Simulation summary

Formula, Space group, System, Method, Volume [A^3/atom], expt.
CaSnN2, I-42d, -, vdW-DF-cx, 15.5, -
C15 ZrCo2, -, -0.8% uniaxial deformation along [001], PBEsol, 13.1, unstrained ZrCo2 (Fd-3m): volume 13.89 Å³/atom (diffraction)